DFT results

Ag4Fe2Sn2Se7S [Pm] | HSE06 (remark: not the ground state) | calculated energy gap 0.58 eV
calcium oxide (CaO) [P6_3/mmc], (11-20) surface plane, slab thickness = 9.9 Å | PBEsol | EA 1.35 eV [measured: CaO (Fm-3m): electron affinity 1 eV]
BeHg5Te6 [Cm], silver substitutional on mercury (AgHg) (site 1 of 3), sublattice concentration 1/15 | r2SCAN | lattice parameter a 7.813 angstrom | b lattice parameter 13.56 angstrom | cell parameter along the c axis 7.838 angstrom | mean dopant–neighbour distance over the 4 closest atoms 2.756 angstrom | change in average atomic volume -0.867 %
In2GeSTe2 [I4mm] | PBEsol | D(E) averaged from about 0.4 eV below to about 0.4 eV above E_F 0.401 states/eV per atom
CaLa2Te3(10-10) surface [P-3m1], slab thickness = 7.8 Å | v2-sregTM | D(E) averaged from about 0.2 eV below to about 0.2 eV above E_F 1.072 states/eV per atom
YNbSn [P4/nmm] | rev-vdW-DF2 (remark: doubtful: it includes the strain energy of another functional's geometry) | E_f -0.39 eV per atom
Au2Ni3Sn2(0001) surface [R-3m], slab thickness = 13.5 Å | r2SCAN | mean nearest-neighbor separation 2.555 angstrom | film thickness t from the outermost nuclear positions 11.79 angstrom | shortest interatomic distance 2.496 angstrom
Pt4NiCu4(0 0 1) surface [I4/mmm], slab thickness = 7.3 Å | HSE06 (remark: doubtful: it includes the strain energy of another functional's geometry) | surface energy per unit area 1.79 J/m²
GdLa2O3(10-10) surface [P-3m1], slab thickness = 6.1 Å | r2SCAN | D(E) averaged from about 0.2 eV below to about 0.2 eV above E_F 0.350 states/eV per atom | spin polarisation of the electronic states near the Fermi level -2.74 %
ScHfZr6 [Amm2], neutral scandium vacancy (VSc), 32-atom simulation cell | SOGGA | D(E) averaged from about 0.4 eV below to about 0.4 eV above E_F 1.118 states/eV per atom
Fe5Co6Al, slab cut parallel to the (001) plane, approx. thickness: 12 Å, orientation: {110} (parent cubic basis), substitution: Ir for outermost Co | HSE06 | work function φ 5.05 eV
hexagonal InGaO3 [P6_3/mmc], phosphorus substitutional on gallium (PGa), with 25% phosphorus | HSE06 | calculated highest occupied to lowest unoccupied eigenvalue gap 0.397 eV
ordered ZnSe0.125Te0.875 [P3m1], neutral zinc vacancy (VZn) (site 3 of 8), 48-atom supercell, elemental reference states | r²SCAN+rVV10 | E_f 2.73 eV
SrNiCu2 [R3m], (11-20) surface, 10.3 Å film | HSE06 | calculated energy gap 0.00 eV
ordered In0.5Al0.5N(0 1 0) surface [Pna2_1], slab thickness = 6.6 Å | AM05 | ionization energy 5.33 eV
Ti4Ga5Sn [P4/m], germanium substitutional on gallium (GeGa) (next to 5 Ga, 1 Sn and 6 Ti), sublattice concentration 1/15 | PBEsol | D(E) averaged from about 0.4 eV below to about 0.4 eV above E_F 0.541 states/eV per atom
BaSrRhGe [R3m], calcium substitutional on strontium (CaSr), sublattice concentration 1/7 | r2SCAN | D(E) averaged from about 0.4 eV below to about 0.4 eV above E_F 0.887 states/eV per atom
ZnNi2Se4 [I4_1/amd], neutral native zinc interstitial (Zn(i)), 28-atom simulation cell | r²SCAN+rVV10 (remark: doubtful: a label or description may not fit the structure that was computed) | D(E) averaged from about 0.4 eV below to about 0.4 eV above E_F 0.593 states/eV per atom
ZrW2O8 [C2/m] | PBEsol | static relative permittivity 15.1
ordered Mg0.2Cd0.8S [R3m] | EV93 | calculated energy gap 2.05 eV
Co3Si [P63/mmc], Sn substituting for Si, 1 in 6 | r2SCAN | lattice parameter a 4.969 angstrom | cell parameter along the c axis 4.117 angstrom | mean dopant–neighbour distance over the 12 closest atoms 2.580 angstrom | change in average atomic volume 8.679 %
ZrWMo2S8 [P3m1] | GFN1-xTB (tight binding) (remark: doubtful: it relaxed to a cell whose proportions differ from the given one's by over 8%) | D(E) averaged from about 0.4 eV below to about 0.4 eV above E_F 0.184 states/eV per atom
monoclinic silver carbonate, selenium substitutional on carbon (SeC), sublattice concentration 1/6 | r2SCAN | lattice parameter a 3.391 angstrom | b lattice parameter 9.762 angstrom | cell parameter along the c axis 4.742 angstrom | mean dopant–neighbour distance over the 3 closest atoms 1.709 angstrom | change in average atomic volume 4.432 %
ordered MoSe1.5Te0.5 [P-6m2] | DD-r²SCANH | calculated largest gap near E_F 0.951 eV | calculated highest occupied to lowest unoccupied eigenvalue gap 0.951 eV [measured: MoSe1.5Te0.5 (alloy, P63/mmc): optical gap 1.42 eV (1 layer, photoluminescence peak)]
Pd2Ni [I4/mmm] | HSE06 | net magnetic moment μ 0.59 μ_B/atom
gillardite (H6Cu3NiO6Cl2) | GW (G0W0 from r²SCAN) (remark: doubtful) | calculated largest gap near E_F 3.393 eV | calculated highest occupied to lowest unoccupied eigenvalue gap 3.393 eV
SrTa2O6 [Pnma], Ca substituting for Sr, 1 in 4 | HISS | calculated largest gap near E_F 5.693 eV | calculated highest occupied to lowest unoccupied eigenvalue gap 5.693 eV [measured: undoped SrTa2O6 (orthorhombic, Pnma): band gap 4.4 eV]
CaLa2ZrO6 [R-3] | MACE-MPA-0 (machine-learned potential) | polycrystalline shear modulus in the Voigt-Reuss-Hill approximation 52.29 GPa | Hill-averaged Young's modulus 130.3 GPa | elastic modulus C11 202.8 GPa | elastic modulus C12 86.73 GPa | elastic modulus C13 31.49 GPa | elastic modulus C33 115.6 GPa
Cu3TaS3Te [R3m] | HSE06 | calculated largest gap near E_F 2.507 eV | calculated highest occupied to lowest unoccupied eigenvalue gap 2.507 eV
Rb2KRhF6(1 1 0) surface [Fm-3m], slab thickness = 9.4 Å | r2SCAN | ionization energy 4.93 eV
ordered Si0.5Sn0.5(1 0 0) surface [C2], 13.2 Å layer with hydrogen surface passivation | PBEsol | calculated direct band gap 1.042 eV
Sr2Pd4P3Sb [P-4m2], lead substitutional on antimony (PbSb), sublattice concentration 1/4 | PBEsol | energy of substitution 0.76 eV